Computed values

We ran DFT-r2SCAN on Y3ZnGa2 (space group I4/mmm) (ordered I4/mmm structure with 56% unlike-atom pairs) and found that its mass per unit volume is 5.773 g cm⁻³, its avg. NN distance r_NN is 3.070 Å, its length of lattice vector a is 5.035 Å and its unit-cell edge length c is 21.40 Å. We ran PET-OMat-S (machine-learned potential) on MgNiZn10 (space group Imm2) and found that its formation energy from the elements is -0.06 eV/atom. We ran DFT-PBEsol on UPd2Si2 (space group I4/mmm) (under biaxial strain of +3.6% in the (001) plane, other dimensions fixed) (remark: doubtful: the result may have an error that comes from the set-up or the analysis) and found that its maximum atom-resolved spin moment is 2.036 μ_B. When UPd2Si2 (I4/mmm) is measured, the ordered moment is 2.2 μB (for U, give or take 0.1, at 5 K, by neutron diffraction, on a single crystal). When MgIr2Pb2 (space group Pmmn) (on the lattice of MgIr2Sn2) is calculated with MS1, the near-Fermi-level density of states (DOS, window half-width ≈ 0.2 eV) is 0.416 states/eV per atom. When Rb3AlF6 (space group I4/mmm) (on the lattice of Cs3AlF6) is calculated with r2SCAN0, the calculated bandgap energy is 8.18 eV. When LaAu2O4 (space group I41/a) is calculated with DFT-r2SCAN, the cell volume per atom is 14.1 A^3/atom. When TiCoCuAl (space group F-43m) is calculated with DFT (LDA), the formation energy from the elements is -0.46 eV/atom. We ran MACE-MPA-0 (machine-learned potential) on FeCo3Pt3 (space group R3m) and found that its formation energy from the elements is -0.03 eV/atom. We ran DFT-PBEsol on PtCoCu6 (space group P4/mmm) (+0.8% equibiaxial strain in (001)) and found that its length of lattice vector a is 3.664 Å, its unit-cell edge length c is 7.034 Å, its mass per unit volume is 11.17 g cm⁻³, its avg. NN distance r_NN is 2.514 Å, its shortest center-to-vertex distance in the Cu coordination polyhedron is 2.488 Å and its maximum first-shell Cu–neighbour separation r_max is 2.592 Å. When LiAuCl2 (space group R-3m) is calculated with DFT-r2SCAN, the calculated bandgap energy is 3.10 eV. We ran mBJ on AgAl2S3I (space group Cm) and found that its calculated lowest direct band-gap energy E_dir is 3.034 eV. When Rh4Ni (space group R-3m) is calculated with DFT-PBEsol, the polycrystalline shear wave velocity is 3.600 km s⁻¹ and the θ_D from elastic constants is 507.0 K. We ran DFT (LDA) on BaZnSi (space group P63/mmc) and found that its calculated bandgap energy is 0.00 eV. We ran MACE-MPA-0+D3(BJ) (machine-learned potential) on C6H13ClN2 (space group Cmc2_1) (2 GPa) (remark: doubtful: it relaxed to a cell whose proportions differ from the given one's by over 8%) and found that its minimum optical phonon frequency ω_min at the Γ point (imaginary modes negative) is -134.3 cm^-1. We ran PET-OMat-S (machine-learned potential) on MgHg6Se5Te2 (space group R3m) and found that its formation energy from the elements is -0.29 eV/atom. We ran rSCAN on ordered In0.5Ga0.5Se (space group P4_2/m) and found that its electron effective mass is 0.34 mₑ. When Mg2GeSiO6 (space group Cc) is calculated with DFT-r2SCAN, the length of lattice vector a is 9.505 Å, the b lattice parameter is 8.886 Å, the unit-cell edge length c is 5.075 Å, the mass per unit volume is 3.886 g cm⁻³, the avg. NN distance r_NN is 1.746 Å and the lattice parameter β (conventional cell) is 102.0 °. We ran MACE-MPA-0 (machine-learned potential) on HfNb6P4 (space group P-6m2) and found that its formation energy from the elements is -0.88 eV/atom. When LiSeAsS (space group Cm) (-1% biaxial strain in the (100) plane) is calculated with MN12-SX, the calculated lowest direct band-gap energy E_dir is 0.978 eV and the median optical excitation energy is 1.617 eV. When SrMg2Te3 (space group P-3m1) is calculated with optB88-vdW, the cell volume per atom is 30.4 A^3/atom. When Ir7Ga (space group Fm-3m) is calculated with GFN1-xTB (tight binding), the cell volume per atom is 14.5 A^3/atom. We ran OFR2 on Lu3IrO (space group R-3c) and found that its near-Fermi-level density of states (DOS, window half-width ≈ 0.2 eV) is 0.866 states/eV per atom. When ordered In0.6Al0.4P (space group R3m) (-3% equibiaxial strain in (11-20)) is calculated with DD-r2SCANH, the calculated lowest direct band-gap energy E_dir is 2.238 eV. Experimentally, In0.6Al0.4P (alloy, P63mc) has a band gap of 2.23 eV (nanostructure, 300 K, photoluminescence). When Sc3CoPt2 (space group P4/mmm) (12 GPa) is calculated with DFT-PBEsol, the ΔV/V_0 is -6.985 %.